r2SCAN gives rhombohedral BBiO3 (R3m) a volume of 12.3 Å³/atom. In the lab, BBiO3 (P21/c) shows a volume of 13.07 Å³/atom (diffraction).